Q: What does DFT (r2SCAN) give for CaMg₂WN₄ [Pmn2₁]?
A: The highest polar LO phonon frequency is 930 cm^-1.

Task: estimate the DFT (r2SCAN) result for LaAu [Pnma].
Answer: vibrational contribution to the free energy at 50 K 12 meV atom⁻¹, vibrational contribution to the free energy at 100 K 3 meV atom⁻¹, vibrational contribution to the free energy at 200 K -32 meV atom⁻¹, vibrational contribution to the free energy at 298 K -80 meV atom⁻¹, vibrational contribution to the free energy at 600 K -269 meV atom⁻¹ and vibrational contribution to the free energy at 1000 K -581 meV atom⁻¹

Q: What does DFT (r2SCAN) give for Zn₂SeS [R3m] (remark: signs depend on the cell's orientation)?
A: The electronic contribution to the Pockels coefficient r33 is -2.11 pm/V, the electronic contribution to the Pockels coefficient r22 is 1.41 pm/V, the electronic contribution to the Pockels coefficient r51 is 0.97 pm/V and the electronic contribution to the Pockels coefficient r13 is 0.97 pm/V.

Q: What does r2SCAN+U give for hexagonal elpasolite Cs₂NaCrF₆?
A: The average volume per atom is 17.0 Å³/atom.
As measured, it has a volume of 17.06 Å³/atom (diffraction).